Relaxed structures from a DFT study of interstitial Mn in GeO2 (P3121)

They can include metastable forms and reference structures, such as a clean host or a free molecule. Learned potentials proposed many of the starting structures, and made any amorphous part.

A periodic cell (Ge24MnO48, charge +3, atomic moments summing to 3.9 μB), relaxed in r2SCAN with forces of up to 0.14 eV/Å left:
73
Lattice="-4.9875 -8.6387 0 -9.9751 0 0 0 0 -11.3487" pbc="T T T"
Ge -8.343 -6.106 -11.213
O -6.771 -0.437 -10.922
O -1.76 -0.354 -10.887
O -4.3 -4.737 -10.811
O -8.914 -4.524 -10.767
Mn -10.661 -7.449 -10.404
O -14.069 -7.503 -10.04
O -11.204 -2.962 -9.996
O -8.706 -7.312 -9.889
O -6.29 -2.97 -9.92
Ge -7.995 -0.15 -9.598
Ge -5.291 -4.328 -9.393
Ge -10.048 -4.145 -9.447
Ge -2.673 -0.108 -9.411
O -10.928 -5.681 -9.155
O -6.373 -5.664 -8.984
O -3.816 -1.356 -8.968
O -8.819 -1.452 -8.859
O -11.526 -7.998 -8.728
O -6.706 -8.316 -8.02
O -4.239 -3.986 -8.025
O -9.221 -3.973 -7.913
Ge -11.053 -6.595 -7.6
Ge -6.173 -6.706 -7.549
Ge -3.597 -2.416 -7.544
Ge -8.553 -2.432 -7.379
O -4.478 -6.913 -7.116
O -6.843 -2.569 -7.062
O -1.901 -2.615 -7.113
O -9.48 -7.022 -6.993
O -12.004 -5.927 -6.323
O -7.003 -5.999 -6.17
O -9.409 -1.669 -6.06
O -4.365 -1.668 -6.144
Ge -3.681 -6.19 -5.721
Ge -1.142 -1.908 -5.677
Ge -8.649 -6.256 -5.606
Ge -6.028 -1.9 -5.631
O -6.736 -0.319 -5.284
O -9.32 -4.692 -5.158
O -4.259 -4.617 -5.207
O -1.793 -0.333 -5.229
O -13.721 -7.236 -4.301
O -11.327 -2.936 -4.251
O -8.827 -7.284 -4.178
O -6.292 -2.93 -4.23
Ge -12.702 -8.599 -3.855
Ge -5.255 -4.283 -3.781
Ge -2.821 -0.047 -3.83
Ge -10.256 -4.225 -3.736
O -6.316 -5.642 -3.398
O -3.85 -1.374 -3.318
O -8.758 -1.258 -3.288
O -11.313 -5.523 -3.134
O -11.621 -8.259 -2.469
O -6.826 -8.312 -2.397
O -4.263 -3.979 -2.345
O -9.231 -3.9 -2.341
Ge -6.086 -6.765 -2.079
Ge -11.207 -6.683 -1.86
Ge -3.587 -2.41 -1.916
Ge -8.561 -2.329 -1.908
O -4.418 -6.96 -1.544
O -6.901 -2.677 -1.437
O -1.906 -2.639 -1.433
O -9.755 -6.974 -0.732
O -6.802 -6.042 -0.6
O -4.398 -1.689 -0.493
O -9.362 -1.632 -0.473
O -12.059 -6.339 -0.303
Ge -11.06 -1.9 -0.065
Ge -3.855 -6.331 -0.01
Ge -6.049 -2.059 -0.049

A periodic cell (Ge24MnO48, charge +1, atomic moments summing to 3.8 μB), relaxed in r2SCAN with forces of up to 0.28 eV/Å left:
73
Lattice="-4.9875 -8.6387 0 -9.9751 0 0 0 0 -11.3487" pbc="T T T"
Ge -3.998 -6.239 -11.29
Ge -11.076 -1.979 -11.271
O -9.411 -4.757 -10.921
O -1.758 -0.403 -10.898
O -6.716 -0.266 -10.798
Mn -10.532 -6.872 -10.689
O -4.033 -4.586 -10.631
O -8.73 -7.213 -10.227
O -13.998 -7.431 -9.954
O -6.31 -2.904 -9.983
O -11.264 -2.98 -9.816
Ge -7.775 -8.551 -9.564
Ge -7.902 -0.04 -9.453
Ge -10.155 -4.283 -9.411
Ge -5.222 -4.164 -9.394
O -11.012 -5.861 -9.007
O -6.319 -5.48 -8.982
O -8.808 -1.456 -8.972
O -3.824 -1.221 -8.978
O -11.803 -8.296 -8.099
O -6.82 -8.131 -8.144
O -9.192 -4.026 -7.971
O -4.28 -3.797 -7.952
Ge -6.185 -6.583 -7.616
Ge -3.558 -2.244 -7.556
Ge -11.123 -6.812 -7.452
Ge -8.55 -2.439 -7.519
O -4.508 -6.83 -7.125
O -6.859 -2.662 -7.107
O -1.891 -2.558 -7.087
O -9.479 -7.083 -6.918
O -11.993 -5.971 -6.195
O -7.004 -5.931 -6.187
O -9.357 -1.731 -6.123
O -4.384 -1.569 -6.141
Ge -3.7 -6.199 -5.696
Ge -11.05 -1.917 -5.659
Ge -6.056 -1.897 -5.729
Ge -8.623 -6.266 -5.59
O -6.831 -0.359 -5.349
O -1.701 -0.323 -5.249
O -9.396 -4.754 -5.129
O -4.175 -4.601 -5.149
O -13.879 -7.364 -4.365
O -6.26 -2.886 -4.275
O -11.291 -2.925 -4.228
O -8.633 -7.237 -4.115
Ge -7.822 -0.074 -3.921
Ge -7.574 -8.602 -3.766
Ge -5.205 -4.198 -3.772
Ge -10.355 -4.323 -3.71
O -6.147 -5.62 -3.315
O -8.868 -1.365 -3.332
O -11.545 -5.511 -3.181
O -3.643 -1.257 -3.229
O -11.702 -8.335 -2.597
O -6.409 -8.283 -2.463
O -9.243 -3.979 -2.362
O -4.283 -3.847 -2.314
Ge -5.551 -6.785 -2.13
Ge -11.666 -6.712 -1.898
Ge -8.637 -2.377 -1.903
Ge -3.556 -2.321 -1.833
O -13.739 -6.796 -1.746
O -6.955 -2.564 -1.406
O -1.926 -2.712 -1.302
O -9.985 -6.969 -1.109
Ge -8.299 -5.9 -0.596
O -9.414 -1.703 -0.463
O -4.435 -1.574 -0.486
O -5.79 -6.314 -0.43
O -12.083 -6.176 -0.185
Ge -6.104 -1.855 -0.03

A periodic cell (Ge24MnO48, charge -1, atomic moments summing to 3.8 μB), relaxed in r2SCAN with forces of up to 0.17 eV/Å left:
73
Lattice="-4.9875 -8.6387 0 -9.9751 0 0 0 0 -11.3487" pbc="T T T"
Ge -13.527 -6.408 -11.324
Ge -1.181 -1.956 -11.322
Ge -6.144 -1.896 -11.304
O -4.299 -4.807 -10.902
O -1.818 -0.377 -10.895
Mn -11.162 -6.987 -10.79
O -6.847 -0.357 -10.695
O -8.402 -4.457 -10.393
O -8.957 -7.295 -10.277
O -14.144 -7.499 -9.903
O -11.199 -3.025 -9.933
O -6.162 -2.885 -9.87
Ge -10.075 -4.402 -9.703
Ge -7.885 -8.533 -9.591
Ge -5.244 -4.347 -9.508
Ge -8.06 -0.093 -9.334
O -11.199 -5.819 -9.087
O -3.87 -1.262 -9.027
O -6.34 -5.58 -8.919
O -8.889 -1.559 -8.916
O -6.922 -8.183 -8.144
O -4.198 -3.955 -8.125
O -11.923 -8.27 -8.039
O -9.538 -4.117 -7.972
Ge -11.206 -6.723 -7.559
Ge -6.194 -6.689 -7.579
Ge -3.664 -2.349 -7.643
Ge -8.744 -2.636 -7.509
O -9.545 -7.015 -7.071
O -7.045 -2.836 -7.068
O -2.021 -2.581 -7.072
O -4.543 -6.984 -7.028
O -4.563 -1.712 -6.261
O -7.036 -6.032 -6.169
O -12.024 -5.939 -6.215
O -9.478 -1.837 -6.112
Ge -8.703 -6.301 -5.686
Ge -3.702 -6.232 -5.666
Ge -6.216 -2.006 -5.746
Ge -1.189 -1.996 -5.636
O -6.907 -0.434 -5.365
O -4.335 -4.665 -5.183
O -1.763 -0.395 -5.189
O -9.332 -4.76 -5.122
O -8.883 -7.425 -4.35
O -13.737 -7.276 -4.256
O -6.36 -2.971 -4.267
O -11.355 -3.052 -4.232
Ge -12.681 -8.628 -3.843
Ge -5.338 -4.317 -3.763
Ge -2.775 -0.011 -3.785
Ge -10.304 -4.369 -3.69
O -6.316 -5.703 -3.315
O -3.783 -1.384 -3.341
O -8.807 -1.236 -3.278
O -11.342 -5.652 -3.106
O -11.421 -8.396 -2.65
O -6.705 -8.321 -2.422
O -9.208 -3.888 -2.385
O -4.369 -3.921 -2.344
Ge -6.087 -6.751 -1.886
Ge -3.681 -2.368 -1.887
Ge -8.645 -2.301 -1.891
Ge -10.885 -6.863 -1.847
O -9.074 -6.756 -1.708
O -4.418 -7.026 -1.433
O -2.033 -2.665 -1.352
O -6.987 -2.55 -1.35
O -6.826 -6.005 -0.481
O -9.496 -1.655 -0.493
O -4.517 -1.558 -0.543
Ge -8.58 -5.888 -0.162
O -10.398 -5.277 -0.031

A periodic cell (Ge24MnO48, charge -3, atomic moments summing to 3.8 μB), relaxed in r2SCAN with forces of up to 0.23 eV/Å left:
73
Lattice="-4.9875 -8.6387 0 -9.9751 0 0 0 0 -11.3487" pbc="T T T"
O -10.537 -5.326 -11.272
Ge -1.197 -2.015 -11.339
Ge -4.131 -6.267 -10.961
O -1.84 -0.43 -10.97
O -4.769 -4.548 -10.931
O -6.757 -0.159 -10.932
Mn -11.71 -6.822 -10.822
O -8.491 -4.479 -10.436
O -8.878 -7.278 -10.182
O -11.226 -3.034 -9.915
O -6.341 -2.552 -9.812
O -5.219 -6.986 -9.69
Ge -7.787 -8.516 -9.588
Ge -10.111 -4.422 -9.628
Ge -5.569 -4.085 -9.431
Ge -12.934 -8.36 -9.087
O -3.793 -1.248 -9.051
O -11.184 -5.81 -8.941
O -8.806 -1.29 -8.85
O -6.643 -5.135 -8.531
O -4.251 -3.866 -8.223
O -6.9 -8.181 -8.104
Ge -5.926 -6.682 -7.969
O -9.515 -3.981 -7.965
O -11.52 -8.43 -7.863
Ge -3.612 -2.329 -7.679
Ge -8.659 -2.505 -7.592
Ge -10.958 -6.806 -7.474
O -4.289 -6.984 -7.206
O -9.252 -6.881 -7.117
O -6.981 -2.788 -7.096
O -1.98 -2.643 -7.102
O -6.622 -6.286 -6.213
O -4.467 -1.721 -6.242
O -11.846 -6.061 -6.124
O -9.398 -1.833 -6.115
Ge -6.132 -2.022 -5.768
Ge -13.553 -6.327 -5.733
Ge -8.292 -6.331 -5.739
Ge -11.076 -2.089 -5.681
O -6.837 -0.495 -5.283
O -4.179 -4.751 -5.213
O -1.708 -0.534 -5.16
O -8.992 -4.815 -5.103
O -8.741 -7.441 -4.418
O -13.757 -7.38 -4.319
O -11.217 -3.216 -4.332
O -6.269 -3.072 -4.341
Ge -5.258 -4.43 -3.85
Ge -10.144 -4.516 -3.791
Ge -7.742 -0.091 -3.831
Ge -2.768 -0.115 -3.817
O -6.284 -5.782 -3.404
O -3.789 -1.476 -3.36
O -11.282 -5.742 -3.266
O -8.829 -1.367 -3.282
O -11.531 -8.44 -2.596
O -6.748 -8.379 -2.429
O -9.194 -4.011 -2.369
O -4.313 -4.033 -2.413
Ge -6.197 -6.778 -1.914
Ge -3.68 -2.474 -1.902
Ge -8.626 -2.42 -1.875
Ge -11.122 -6.847 -1.838
O -9.335 -6.92 -1.604
O -2.021 -2.753 -1.381
O -6.957 -2.578 -1.355
O -4.597 -6.982 -1.244
O -7.049 -5.941 -0.652
O -4.468 -1.663 -0.559
O -9.513 -1.743 -0.522
Ge -8.754 -5.983 -0.133
Ge -6.151 -1.728 -0.01

A periodic cell (Ge24MnO48, charge +5, atomic moments summing to 1.9 μB), relaxed in r2SCAN with forces of up to 0.16 eV/Å left:
73
Lattice="-4.9875 -8.6387 0 -9.9751 0 0 0 0 -11.3487" pbc="T T T"
Ge -11.092 -2.067 -11.327
Ge -5.879 -2.07 -11.328
Ge -13.649 -6.438 -11.193
O -11.811 -6.682 -11.068
O -8.979 -4.739 -10.805
O -6.721 -0.568 -10.713
O -1.725 -0.515 -10.747
O -4.082 -4.866 -10.599
Ge -8.466 -0.714 -10.294
O -9.062 -7.558 -10.161
O -14.121 -7.753 -10.1
O -11.252 -3.303 -10.088
O -6.292 -3.194 -10.063
Mn -10.915 -7.402 -9.809
Ge -2.895 -0.234 -9.47
Ge -5.308 -4.474 -9.367
Ge -10.035 -4.389 -9.427
O -9.055 -1.778 -9.083
O -6.461 -5.754 -8.998
O -4.004 -1.503 -9.02
O -10.788 -5.952 -8.891
O -11.58 -8.181 -8.395
O -7.103 -8.287 -8.024
O -9.263 -4.118 -7.872
O -4.416 -4.051 -7.903
Ge -6.338 -6.773 -7.559
Ge -8.719 -2.481 -7.48
Ge -3.748 -2.468 -7.532
O -4.663 -6.959 -7.056
O -2.038 -2.567 -7.131
O -6.999 -2.475 -7.15
Ge -11.339 -7.351 -6.782
O -9.621 -7.125 -6.654
O -12.208 -5.954 -6.248
O -7.075 -5.981 -6.151
O -9.529 -1.584 -6.211
O -4.509 -1.581 -6.197
Ge -1.255 -1.771 -5.768
Ge -3.942 -6.044 -5.734
Ge -6.17 -1.847 -5.742
Ge -8.717 -6.029 -5.607
O -6.846 -0.095 -5.532
O -1.883 -0.17 -5.323
O -4.481 -4.459 -5.229
O -9.215 -4.426 -5.142
O -13.906 -7.076 -4.276
O -11.375 -2.727 -4.274
O -6.406 -2.689 -4.219
O -8.802 -7.093 -4.049
Ge -12.763 -8.326 -3.9
Ge -7.607 -8.512 -3.767
Ge -10.253 -3.965 -3.767
Ge -5.35 -4.055 -3.736
O -11.085 -5.454 -3.285
O -8.705 -1.028 -3.265
O -6.337 -5.407 -3.169
O -3.772 -1.061 -3.203
O -11.385 -8.164 -2.816
Ge -10.199 -6.876 -2.806
O -6.468 -8.16 -2.49
O -4.236 -3.758 -2.408
O -9.22 -3.653 -2.361
Ge -5.872 -6.597 -1.955
Ge -8.406 -2.169 -1.968
Ge -3.491 -2.251 -1.932
O -4.161 -6.787 -1.493
O -1.789 -2.538 -1.518
O -9.25 -7.03 -1.373
O -6.777 -2.473 -1.447
O -6.676 -6.216 -0.391
O -4.236 -1.678 -0.412
O -9.308 -1.582 -0.389
Ge -8.386 -6.254 -0.066

A periodic cell (Ge24MnO48, charge +5, atomic moments summing to 3.8 μB), relaxed in r2SCAN with forces of up to 0.33 eV/Å left:
73
Lattice="-4.9875 -8.6387 0 -9.9751 0 0 0 0 -11.3487" pbc="T T T"
Ge -11.062 -2.114 -11.324
Ge -13.56 -6.422 -11.156
O -11.695 -6.591 -10.978
O -8.94 -4.764 -10.848
O -6.708 -0.582 -10.705
O -1.624 -0.557 -10.722
O -4.027 -4.854 -10.579
Ge -8.485 -0.732 -10.282
O -8.923 -7.552 -10.202
O -14.059 -7.747 -10.088
O -11.234 -3.362 -10.103
O -6.262 -3.192 -10.082
Mn -10.91 -7.667 -9.768
Ge -9.996 -4.443 -9.483
Ge -2.815 -0.189 -9.484
Ge -5.275 -4.467 -9.373
O -9.066 -1.796 -9.073
O -10.871 -5.996 -8.983
O -6.421 -5.745 -8.991
O -3.994 -1.409 -9.03
O -11.718 -8.282 -8.294
O -7.032 -8.287 -8.015
O -9.274 -4.167 -7.908
O -4.412 -3.992 -7.914
Ge -3.765 -2.402 -7.552
Ge -6.312 -6.755 -7.546
Ge -8.75 -2.526 -7.477
O -7.036 -2.531 -7.118
O -2.067 -2.533 -7.128
O -4.65 -6.927 -7.005
Ge -11.426 -7.403 -6.759
O -9.7 -7.048 -6.801
O -12.201 -5.962 -6.186
O -7.115 -5.971 -6.173
O -9.545 -1.615 -6.212
O -4.562 -1.531 -6.225
Ge -1.275 -1.756 -5.764
Ge -8.769 -6.027 -5.68
Ge -3.935 -6.014 -5.679
Ge -6.204 -1.852 -5.737
O -6.87 -0.097 -5.483
O -1.873 -0.145 -5.323
O -9.261 -4.429 -5.186
O -4.489 -4.424 -5.221
O -11.386 -2.716 -4.271
O -13.901 -7.05 -4.224
O -6.407 -2.668 -4.199
O -8.846 -7.098 -4.128
Ge -7.583 -8.454 -3.767
Ge -12.759 -8.303 -3.845
Ge -10.26 -3.961 -3.786
Ge -5.342 -4.026 -3.721
O -11.081 -5.444 -3.272
O -8.71 -1.007 -3.235
O -3.729 -1.023 -3.204
O -6.295 -5.391 -3.146
O -11.372 -8.142 -2.773
Ge -10.174 -6.861 -2.813
O -6.429 -8.115 -2.502
O -9.196 -3.658 -2.399
O -4.211 -3.723 -2.409
Ge -8.393 -2.18 -1.978
Ge -5.802 -6.572 -1.933
Ge -3.45 -2.221 -1.949
O -9.131 -7.014 -1.453
O -4.088 -6.774 -1.457
O -6.755 -2.454 -1.465
O -1.758 -2.544 -1.523
O -6.606 -6.192 -0.38
O -4.208 -1.653 -0.427
O -9.268 -1.622 -0.376
Ge -8.321 -6.294 -0.075
Ge -5.84 -2.091 -0.008

A periodic cell (Ge24MnO48, charge +7), relaxed in r2SCAN with forces of up to 0.18 eV/Å left:
73
Lattice="-4.9875 -8.6387 0 -9.9751 0 0 0 0 -11.3487" pbc="T T T"
Ge -5.824 -1.808 -11.327
Mn -10.505 -7.009 -10.949
O -9.221 -5.241 -10.878
O -4.073 -4.746 -10.749
O -1.569 -0.55 -10.711
Ge -7.658 -6.126 -10.573
O -6.288 -0.061 -10.62
O -11.255 -3.284 -10.153
O -8.639 -7.542 -10.081
O -6.294 -3.014 -10.125
O -13.775 -7.43 -10.015
O -10.886 -6.227 -9.458
Ge -10.189 -4.474 -9.509
Ge -5.254 -4.305 -9.507
Ge -2.765 -0.369 -9.451
Ge -7.801 -0.078 -9.38
O -6.544 -5.67 -9.145
O -8.711 -1.541 -9.122
O -3.939 -1.574 -9.002
O -9.275 -4.118 -8.083
O -11.728 -8.496 -8.015
O -6.938 -8.358 -8.024
O -4.516 -4.06 -7.943
Ge -8.736 -2.477 -7.592
Ge -6.388 -6.781 -7.55
Ge -3.834 -2.49 -7.466
O -4.685 -6.788 -7.179
O -7.106 -2.72 -6.996
O -2.137 -2.639 -7.031
O -9.662 -7.151 -6.67
Ge -11.374 -7.501 -6.643
O -9.605 -1.585 -6.35
O -12.188 -6.023 -6.212
O -7.162 -5.953 -6.21
O -4.648 -1.58 -6.194
Ge -3.932 -6.017 -5.763
Ge -6.289 -1.917 -5.673
Ge -1.275 -1.781 -5.748
Ge -8.78 -6.1 -5.572
O -6.883 -0.166 -5.37
O -1.921 -0.186 -5.262
O -9.352 -4.504 -5.196
O -4.426 -4.417 -5.236
O -14.031 -7.107 -4.354
O -11.307 -2.712 -4.229
O -6.428 -2.747 -4.136
Ge -12.902 -8.336 -3.86
O -8.893 -7.139 -3.948
Ge -7.693 -8.602 -3.715
Ge -5.336 -4.093 -3.739
Ge -10.168 -3.942 -3.717
O -6.329 -5.495 -3.314
O -8.8 -1.078 -3.3
O -3.835 -1.19 -3.2
O -11.038 -5.371 -3.081
O -11.558 -8.097 -2.732
Ge -10.297 -6.901 -2.736
O -8.949 -3.708 -2.465
O -6.717 -8.152 -2.331
O -4.292 -3.837 -2.336
Ge -5.936 -6.615 -2.025
Ge -3.481 -2.338 -1.895
Ge -8.392 -2.124 -1.93
O -4.241 -6.918 -1.568
O -1.776 -2.617 -1.53
O -6.696 -2.047 -1.467
O -9.589 -7.23 -1.064
O -6.511 -5.914 -0.473
O -11.799 -6.346 -0.444
O -9.249 -1.719 -0.436
O -4.137 -1.631 -0.381
Ge -10.938 -2.041 -0.069
Ge -3.661 -6.323 -0.033

A periodic cell (Ge24MnO48, charge +7, atomic moments summing to 3.7 μB), relaxed in r2SCAN with forces of up to 0.19 eV/Å left:
73
Lattice="-4.9875 -8.6387 0 -9.9751 0 0 0 0 -11.3487" pbc="T T T"
Ge -5.885 -1.8 -11.293
Mn -10.446 -7.031 -10.892
O -9.27 -5.251 -10.835
O -4.07 -4.739 -10.768
O -1.571 -0.554 -10.731
Ge -7.682 -6.094 -10.558
O -6.388 -0.132 -10.635
O -11.295 -3.28 -10.111
O -6.308 -3.028 -10.093
O -8.606 -7.535 -10.037
O -13.813 -7.403 -9.998
Ge -10.291 -4.533 -9.455
Ge -5.252 -4.33 -9.532
Ge -2.727 -0.352 -9.431
Ge -7.826 -0.059 -9.407
O -10.907 -6.236 -9.323
O -6.55 -5.672 -9.131
O -8.769 -1.521 -9.146
O -3.912 -1.554 -8.994
O -9.329 -4.098 -8.072
O -11.828 -8.564 -7.966
O -6.878 -8.376 -8.003
O -4.528 -4.061 -7.954
Ge -8.776 -2.464 -7.63
Ge -6.383 -6.771 -7.541
Ge -3.855 -2.492 -7.48
O -4.684 -6.773 -7.161
O -7.162 -2.727 -6.974
O -2.165 -2.646 -6.986
Ge -11.386 -7.496 -6.68
O -9.665 -7.193 -6.65
O -9.637 -1.565 -6.369
O -12.176 -6.008 -6.228
O -7.176 -5.97 -6.195
O -4.681 -1.589 -6.208
Ge -3.915 -6.018 -5.758
Ge -6.331 -1.886 -5.679
Ge -1.302 -1.735 -5.733
Ge -8.79 -6.138 -5.55
O -6.899 -0.149 -5.365
O -9.333 -4.51 -5.207
O -4.402 -4.41 -5.221
O -1.955 -0.16 -5.23
O -14.013 -7.086 -4.334
O -11.316 -2.697 -4.23
O -6.443 -2.747 -4.151
O -8.911 -7.11 -3.91
Ge -12.881 -8.314 -3.837
Ge -10.223 -3.984 -3.765
Ge -7.714 -8.545 -3.671
Ge -5.351 -4.089 -3.748
O -6.325 -5.49 -3.282
O -8.792 -1.074 -3.312
O -3.82 -1.187 -3.195
O -11.092 -5.383 -3.126
O -11.529 -8.131 -2.73
Ge -10.333 -6.869 -2.626
O -8.972 -3.721 -2.511
O -6.682 -8.14 -2.318
O -4.295 -3.824 -2.343
Ge -5.919 -6.599 -1.965
Ge -8.383 -2.128 -1.961
Ge -3.516 -2.307 -1.865
O -4.226 -6.88 -1.538
O -1.806 -2.627 -1.506
O -6.701 -2.167 -1.46
O -9.502 -7.258 -1.076
O -6.562 -5.844 -0.473
O -9.265 -1.805 -0.46
O -11.753 -6.299 -0.435
O -4.19 -1.632 -0.361
Ge -13.514 -6.315 -0.018
Ge -10.954 -2.073 -0.029

A periodic cell (Ge24MnO48, charge -2, atomic moments summing to 1.1 μB), relaxed in r2SCAN with forces of up to 0.19 eV/Å left:
73
Lattice="-4.9875 -8.6387 0 -9.9751 0 0 0 0 -11.3487" pbc="T T T"
O -10.572 -5.331 -11.297
Ge -6.169 -1.855 -11.336
Ge -1.191 -1.922 -11.32
Ge -13.583 -6.41 -11.17
O -4.331 -4.759 -10.894
O -1.897 -0.361 -10.936
Mn -11.374 -6.946 -10.846
O -6.858 -0.323 -10.764
O -8.512 -4.431 -10.521
O -9.051 -7.288 -10.275
O -4.448 -7.462 -9.853
O -11.208 -2.973 -9.919
O -6.201 -2.845 -9.895
Ge -10.132 -4.4 -9.697
Ge -7.928 -8.491 -9.611
Ge -5.267 -4.279 -9.503
Ge -12.994 -8.454 -9.379
O -11.194 -5.795 -9.016
O -8.806 -1.356 -8.957
O -3.867 -1.235 -9.006
O -6.391 -5.466 -8.865
O -6.941 -8.132 -8.179
O -4.184 -3.918 -8.138
O -9.473 -4.006 -8.039
O -11.899 -8.269 -7.946
Ge -6.143 -6.67 -7.626
Ge -8.675 -2.502 -7.634
Ge -3.622 -2.329 -7.637
Ge -11.148 -6.729 -7.52
O -9.469 -6.978 -7.062
O -4.489 -6.957 -7.072
O -7.002 -2.817 -7.127
O -1.981 -2.585 -7.076
O -11.972 -5.967 -6.152
O -9.413 -1.837 -6.156
O -4.519 -1.73 -6.236
O -6.941 -6.078 -6.148
Ge -6.19 -2.031 -5.777
Ge -8.609 -6.326 -5.662
Ge -3.663 -6.276 -5.659
Ge -11.076 -2.053 -5.642
O -6.889 -0.473 -5.375
O -4.309 -4.717 -5.165
O -1.668 -0.457 -5.159
O -9.253 -4.81 -5.054
O -8.802 -7.489 -4.367
O -13.756 -7.359 -4.28
O -11.299 -3.133 -4.262
O -6.343 -3.016 -4.309
Ge -7.696 -0.064 -3.858
Ge -5.329 -4.352 -3.765
Ge -2.691 -0.053 -3.774
Ge -10.301 -4.474 -3.659
O -6.324 -5.707 -3.268
O -3.719 -1.414 -3.341
O -8.814 -1.321 -3.315
O -11.366 -5.742 -3.108
O -11.411 -8.494 -2.687
O -6.649 -8.328 -2.4
O -4.359 -3.938 -2.355
O -9.267 -3.934 -2.32
Ge -3.668 -2.395 -1.883
Ge -8.673 -2.341 -1.886
Ge -10.96 -6.97 -1.791
O -9.128 -6.719 -1.755
Ge -6.085 -6.744 -1.823
O -4.406 -6.94 -1.373
O -7.01 -2.584 -1.358
O -2.023 -2.682 -1.341
O -4.519 -1.585 -0.559
O -9.525 -1.608 -0.532
O -6.901 -6.061 -0.434
Ge -8.683 -5.924 -0.19

A periodic cell (Ge24MnO48, charge -2, atomic moments summing to 3 μB), relaxed in r2SCAN with forces of up to 0.10 eV/Å left:
73
Lattice="-4.9875 -8.6387 0 -9.9751 0 0 0 0 -11.3487" pbc="T T T"
O -10.441 -5.271 -11.315
Ge -6.146 -1.906 -11.321
Ge -3.73 -6.46 -11.228
O -1.894 -0.395 -10.966
O -4.4 -4.799 -10.905
O -6.822 -0.361 -10.808
Mn -11.386 -6.908 -10.748
O -8.406 -4.477 -10.399
O -8.972 -7.298 -10.213
O -4.515 -7.533 -9.922
O -11.177 -2.975 -9.93
O -6.176 -2.851 -9.847
Ge -10.058 -4.36 -9.67
Ge -7.877 -8.538 -9.599
Ge -5.294 -4.319 -9.481
Ge -12.978 -8.425 -9.41
O -11.166 -5.759 -9.021
O -8.767 -1.34 -8.969
O -3.85 -1.269 -9.017
O -6.395 -5.522 -8.838
O -6.901 -8.205 -8.152
O -4.182 -3.958 -8.137
O -9.486 -3.954 -7.988
O -11.899 -8.261 -7.922
Ge -6.149 -6.72 -7.596
Ge -8.677 -2.448 -7.615
Ge -3.636 -2.359 -7.645
Ge -11.151 -6.719 -7.527
O -9.472 -6.969 -7.07
O -4.488 -6.983 -7.057
O -7.022 -2.796 -7.077
O -1.992 -2.6 -7.086
O -11.976 -5.917 -6.18
O -9.44 -1.748 -6.162
O -4.518 -1.738 -6.242
O -6.953 -6.113 -6.13
Ge -8.632 -6.316 -5.664
Ge -3.658 -6.254 -5.673
Ge -11.106 -2.004 -5.672
Ge -6.184 -2.008 -5.749
O -6.845 -0.438 -5.329
O -4.337 -4.705 -5.193
O -1.762 -0.429 -5.2
O -9.272 -4.783 -5.099
O -8.875 -7.456 -4.348
O -13.719 -7.307 -4.269
O -11.299 -3.07 -4.274
O -6.339 -2.994 -4.28
Ge -5.339 -4.354 -3.775
Ge -2.782 -0.063 -3.801
Ge -7.674 -0.014 -3.828
Ge -10.294 -4.409 -3.697
O -3.772 -1.446 -3.356
O -6.352 -5.713 -3.321
O -8.782 -1.276 -3.287
O -11.356 -5.668 -3.115
O -11.423 -8.407 -2.624
O -6.725 -8.347 -2.438
O -4.34 -3.98 -2.373
O -9.208 -3.924 -2.388
Ge -6.141 -6.767 -1.889
Ge -3.662 -2.429 -1.897
Ge -8.623 -2.346 -1.898
Ge -10.994 -6.856 -1.776
O -9.177 -6.808 -1.653
O -4.464 -6.995 -1.447
O -2.008 -2.709 -1.373
O -6.977 -2.64 -1.354
O -4.495 -1.647 -0.552
O -6.897 -6.046 -0.489
O -9.5 -1.655 -0.539
Ge -8.653 -5.94 -0.127
Ge -1.175 -1.95 0.001

A periodic cell (Ge24MnO48, charge -2, atomic moments summing to 4.7 μB), relaxed in r2SCAN with forces of up to 0.13 eV/Å left:
73
Lattice="-4.9875 -8.6387 0 -9.9751 0 0 0 0 -11.3487" pbc="T T T"
Ge -13.554 -6.286 -11.263
O -10.382 -5.27 -11.338
Ge -1.186 -1.962 -11.312
Ge -6.215 -1.88 -11.289
O -4.459 -4.706 -10.911
O -1.825 -0.378 -10.906
Mn -11.176 -7.031 -10.763
O -6.961 -0.352 -10.717
O -8.374 -4.436 -10.407
O -8.93 -7.265 -10.252
O -14.242 -7.452 -9.856
O -11.185 -3.01 -9.912
O -6.223 -2.787 -9.796
Ge -10.051 -4.394 -9.703
Ge -7.861 -8.505 -9.591
Ge -5.338 -4.281 -9.476
Ge -8.127 -0.029 -9.329
O -11.193 -5.746 -9.033
O -3.849 -1.233 -9.016
O -6.395 -5.53 -8.852
O -8.92 -1.509 -8.882
O -11.917 -8.228 -8.083
O -6.881 -8.184 -8.146
O -4.23 -3.925 -8.124
O -9.502 -4.105 -7.972
Ge -11.184 -6.699 -7.558
Ge -6.158 -6.691 -7.575
Ge -3.651 -2.335 -7.647
Ge -8.729 -2.622 -7.515
O -9.528 -7.032 -7.065
O -7.032 -2.867 -7.084
O -2.015 -2.589 -7.071
O -4.505 -6.969 -7.028
O -4.55 -1.712 -6.256
O -11.998 -5.947 -6.19
O -6.992 -6.083 -6.139
O -9.47 -1.851 -6.106
Ge -6.209 -2.024 -5.772
Ge -8.672 -6.319 -5.687
Ge -3.673 -6.245 -5.644
Ge -1.177 -2.021 -5.627
O -6.981 -0.477 -5.477
O -4.32 -4.681 -5.162
O -1.753 -0.423 -5.177
O -9.268 -4.76 -5.144
O -8.859 -7.453 -4.363
O -13.738 -7.323 -4.266
O -6.351 -2.98 -4.286
O -11.344 -3.099 -4.246
Ge -7.677 -0.045 -3.899
Ge -5.34 -4.326 -3.755
Ge -2.745 -0.015 -3.763
Ge -10.289 -4.43 -3.72
O -6.32 -5.701 -3.294
O -3.754 -1.389 -3.32
O -8.824 -1.263 -3.312
O -11.277 -5.767 -3.226
O -11.31 -8.546 -2.826
O -6.65 -8.332 -2.424
O -9.229 -3.902 -2.399
O -4.379 -3.91 -2.338
Ge -10.848 -6.992 -1.896
Ge -6.086 -6.746 -1.85
Ge -3.717 -2.357 -1.854
Ge -8.665 -2.316 -1.917
O -8.993 -6.719 -1.76
O -4.414 -6.97 -1.392
O -2.071 -2.668 -1.323
O -7.015 -2.575 -1.345
O -9.513 -1.664 -0.517
O -4.575 -1.554 -0.519
O -6.814 -6.017 -0.437
Ge -8.586 -5.877 -0.19
